{"compound": "AlBN2", "space_group": "#160", "method": "DFT-PBEsol", "cell parameter a [Å]": 2.847, "unit-cell parameter c [Å]": 14.02, "mass density [g/cm^3]": 3.330, "mean nearest-neighbor separation [Å]": 1.642}
{"compound": "KLiTe", "space_group": "#129", "system": "uniaxial strain ε = +2% along [001]", "experiment": "unstrained KLiTe (P4/nmm): a = 4.839, c = 7.717 Å (diffraction)", "method": "DFT-PBEsol", "cell parameter a [Å]": 4.748, "unit-cell parameter c [Å]": 7.799, "mass density [g/cm^3]": 3.279, "mean nearest-neighbor separation [Å]": 3.070, "d_min(Li–first shell) [Å]": 2.844, "longest Li–X distance (X = first-shell neighbor) [Å]": 2.844}
{"compound": "rutile-type IrO2", "experiment": "a = 4.49, c = 3.14 Å (rutile), density = 11.7 g/cm³", "method": "DFT-r2SCAN", "cell parameter a [Å]": 4.507, "unit-cell parameter c [Å]": 3.178, "mass density [g/cm^3]": 11.54, "mean nearest-neighbor separation [Å]": 1.968}
{"compound": "ScCuS2", "space_group": "#156", "system": "uniaxial strain ε = +0.8% along [0001]", "experiment": "unstrained ScCuS2 (trigonal, P3m1): a = 3.733, c = 6.098 Å (single crystal)", "method": "DFT-PBEsol", "cell parameter a [Å]": 3.694, "unit-cell parameter c [Å]": 5.964, "mass density [g/cm^3]": 4.066, "mean nearest-neighbor separation [Å]": 2.328, "d_min(S–first shell) [Å]": 2.252, "longest S–X distance (X = first-shell neighbor) [Å]": 2.529}
{"compound": "CuAl3", "space_group": "Cmmm", "method": "DFT-PBEsol", "cell parameter a [Å]": 5.444, "lattice parameter b [Å]": 7.767, "unit-cell parameter c [Å]": 2.782, "mass density [g/cm^3]": 4.080, "mean nearest-neighbor separation [Å]": 2.722}
{"compound": "YScInN3", "space_group": "#107", "method": "DFT-PBEsol", "cell parameter a [Å]": 3.308, "unit-cell parameter c [Å]": 14.01, "mass density [g/cm^3]": 6.296, "mean nearest-neighbor separation [Å]": 2.257}
{"compound": "Cu2Al3", "space_group": "#164", "system": "(0001) plane strained biaxially by -1%", "experiment": "unstrained Cu2Al3 (τ3, P-3m1): a = 4.106, c = 5.094 Å", "method": "DFT-PBEsol", "cell parameter a [Å]": 4.057, "unit-cell parameter c [Å]": 5.005, "mass density [g/cm^3]": 4.843, "mean nearest-neighbor separation [Å]": 2.456, "d_min(Al–first shell) [Å]": 2.452, "longest Al–X distance (X = first-shell neighbor) [Å]": 2.928}
{"compound": "KTaO3", "space_group": "#221", "experiment": "a = 3.989 Å (cubic perovskite), density = 7.015 g/cm³ (cubic, single crystal)", "method": "DFT-PBEsol", "cell parameter a [Å]": 3.990, "mass density [g/cm^3]": 7.006, "mean nearest-neighbor separation [Å]": 2.160, "d_min(Ta–first shell) [Å]": 1.995, "longest Ta–X distance (X = first-shell neighbor) [Å]": 1.995}